First-principles data

formula  space group  system  experiment  functional  remark  result
Sc-Ru-Al compound Sc2Ru3Al  No. 65  -  -  DFT (PBEsol)  -  compression modulus 172 GPa
W-Mn-Co-Ga compound WMnCoGa  No. 139  -  -  MACE-MPA-0 (machine-learned potential)  -  G_VRH 51.06 GPa; polycrystalline Young's modulus (Hill) 138.1 GPa; largest normal-mode wavenumber at the simulation cell's Brillouin-zone center 225.7 cm^-1; Poisson's ratio (Hill) 0.352; longitudinal acoustic velocity (polycrystalline average) 4.327 km s⁻¹; aggregate shear-wave velocity VS 2.067 km s⁻¹
Hf-Al compound Hf2Al  No. 194  -  -  hybrid DFT (HSE06)  -  elastic constant C33 225.8 GPa; elastic constant C44 75.65 GPa; Poisson's ratio (Hill) 0.259; longitudinal acoustic velocity (polycrystalline average) 4.415 km s⁻¹; aggregate shear-wave velocity VS 2.519 km s⁻¹; Debye temperature from elastic constants 307.3 K
Sc-Ti-Ag compound ScTi3Ag4  No. 107  cell parameters taken from Zr3ScAg4  -  DFT (r2SCAN)  without LO-TO splitting  highest phonon wavenumber at q = 0 (without LO–TO splitting) 232 cm^-1
zirconium tin platinum selenide Zr2SnPtSe8  No. 156  biaxially strained by +2% in the (0001) plane  -  BEEF-vdW  -  average volume per atom 28 A^3/atom
Li-Cd-Cu compound Li5CdCu4  No. 65  -  -  DFT (LDA)  -  enthalpy of formation 0.0 eV/atom
Eu2AgMg  Amm2  -  -  DFT (r2SCAN)  doubtful: it relaxed to a cell whose proportions differ from the given one's by over 8%  net magnetic moment μ 3.8 μ_B/atom
Ta3W2Nb  P4/mmm  -  -  SG4  -  lowest zone-centre optic mode frequency (negative when imaginary) 67.63 cm^-1
Cu2CdSiSeTe3  No. 8  -  -  SevenNet-l3i5 (machine-learned potential)  -  compression modulus 50 GPa
InAl2As2P  Cm  -  -  PET-OMAD-S (machine-learned potential)  -  average volume per atom 24 A^3/atom
LiLa2TaS4O2  No. 1  -  -  DFT (PBEsol)  -  average electron effective mass 0.83 mₑ
thallium magnesium scandium chloride TlMgScCl6  No. 149  -  -  vdW-DF2  -  compression modulus 21 GPa
Mg2CdHgS2Se2  No. 25  biaxially strained by -1.5% in the (010) plane  -  DFT (PBEsol)  doubtful  mean clamped-ion dielectric constant 6.281; zero-frequency electronic refractive index (directional average) 2.506
lithium yttrium rhodium phosphide LiYRhP  No. 216  -  -  hybrid DFT (HSE06)  -  theoretical band gap 1.0 eV
Sn2SiGe2  No. 160  -  -  DFT (LDA)  doubtful: it includes the strain energy of another functional's geometry  enthalpy of formation 0.1 eV/atom
RbAlPH  No. 186  (0001) biaxial strain, ε∥ = +3%, ε⊥ = 0  -  hybrid DFT (HSE06)  -  lowest zone-centre optic mode frequency (negative when imaginary) 57.16 cm^-1
Pt-Ag compound Pt4Ag  No. 12  -  -  optPBE-vdW  -  density of states within about 0.4 eV of the Fermi energy 1.269 states/eV per atom
lithium iridium sulfide LiIrS2  No. 164  -  -  PET-MAD-S 1.6 (machine-learned potential)  -  compression modulus 79 GPa
In3B2As4Sb  No. 160  -  -  PBEsol+D3(BJ)-ATM  doubtful  density of states within about 0.2 eV of the Fermi energy 0.130 states/eV per atom
calcium sulfide CaS2  No. 71  -  -  MACE-MPA-0 (machine-learned potential)  -  average volume per atom 24 A^3/atom
beryllium lithium chloride BeLi2Cl4  No. 121  -  -  HSEsol  -  average volume per atom 21 A^3/atom
Mg2PbSiAs4  No. 82  -  -  DFT (r2SCAN)  doubtful  mean clamped-ion dielectric constant 11.36; zero-frequency electronic refractive index (directional average) 3.371
WNi4  I4/m  -  -  SCAN  -  density of states within about 0.4 eV of the Fermi energy 0.964 states/eV per atom
KCu3SSe  No. 156  -  -  HSE03  -  average volume per atom 26 A^3/atom
Au-Zn-Al compound AuZnAl4  No. 141  -  -  DFT (r2SCAN)  -  density of states within about 0.4 eV of the Fermi energy 0.211 states/eV per atom
manganese cobalt germanide MnCo2Ge  No. 225  -0.8% uniaxial strain parallel to [111]  unstrained MnCo2Ge (Fm-3m): ordered moment = 3.25 μB (for Mn, XMCD)  LAK  -  density of states within about 0.2 eV of the Fermi energy 0.353 states/eV per atom; avg. Fermi velocity vF 5.299 10⁵ m/s; spin polarization around the Fermi energy 42.85 %; highest spin moment of any atom 3.290 μ_B
calcium aluminum gallium telluride Ca2Al3GaTe8  No. 6  -  -  DFT (PBEsol)  -  average volume per atom 30 A^3/atom
Ba2Sr2Cd4Si3Ge  No. 107  cell parameters taken from Ba2Sr2Mg4Si3Ge  -  r²SCAN+SOC  -  density of states within about 0.4 eV of the Fermi energy 0.165 states/eV per atom
Ag2GeSTe2  No. 36  -  -  DFT (PBEsol)  -  lowest zone-centre optic mode frequency (negative when imaginary) 24.52 cm^-1; mean κ_lat (T = 300 K) 0.577 W/m-K; average κL at 300 K (isotopically pure) 0.579 W/m-K
Nb-Rh-Pb compound NbRhPb  No. 216  -  -  PET-OMat-S (machine-learned potential)  -  average volume per atom 21 A^3/atom
calcium gold oxide CaAuO2  No. 12  -  -  TASK  -  theoretical band gap 2.1 eV
MoO3  P4/ncc  -  MoO3 (Pnma): formation enthalpy = -745.3 kJ/mol (298 K, Kubaschewski thermochemical tables)  hybrid DFT (HSE06)  -  enthalpy of formation -1.9 eV/atom